DFT results

| compound | space group | functional | V/N [A^3/atom] | experimental value |
|---|---|---|---|---|
| Sc3Hf2Sb3 | P63/mcm | r2SCAN+rVV10 | 22.2 | - |
| MnCoGa | P4/mmm, #123 | r²SCAN | 12.7 | - |
| LiLaNdSbO6 | P-1, #2 | r²SCAN | 12.7 | - |
| ZrNbB2 | Amm2, #38 | r²SCAN | 12.4 | - |
| Zn2SiO4 | Pnma | r²SCAN | 10.6 | Zn2SiO4 (R-3): volume = 12.46 Å³/atom (diffraction) |
| Ca2GaSnN | P4/mmm, #123 | HSE06 | 20.7 | - |
| ZnAl2 | P-3m1, #164 | r2SCAN+D4 | 15.3 | - |
| BaPbGeO5 | C2/c | r²SCAN | 15.3 | - |
| Li2TaNbO6 | R3, #146 | HSE06 | 10.5 | - |
| CsTlPb | Cm | PBEsol | 42.6 | - |
| Nd4CS2 | Cmmm, #65 | r2SCAN+rVV10 | 25.7 | - |
| NiAuBi2 | P-3m1, #164 | LDA | 21.3 | - |